Computed values

| crystal | space group | theory | bulk modulus B_0 [GPa] | measured |
|---|---|---|---|---|
| UTi4N4 | I4/m | r²SCAN | 208 | - |
| Ba2Mg5Pb3 | P-4m2 | r²SCAN | 34 | - |
| Mn3Al9Sn | P63/mmc | r²SCAN | 92 | - |
| zirconium dodecaboride | Fm-3m | r2SCAN+rVV10 | 241 | bulk modulus = 234 GPa (from elastic constants measured at low temperature) |
| UCo6Ge6 | P6/mmm | r²SCAN | 179 | - |
| ZrTi4Be5 | P4/mmm | r²SCAN | 126 | - |
| G-phase V6Ni16Si7 | - | r²SCAN | 202 | - |
| ZnAl2S4 | I-4 | r²SCAN | 52 | - |